First-principles data

NbO in Pm-3m; PET-OMat-S (machine-learned potential); atomic volume: 12.9 Å³/atom; vs experiment: volume = 12.44 Å³/atom (diffraction)
trigonal AgIn in P-3m1, no. 164; DFT (LDA); atomic volume: 19.6 Å³/atom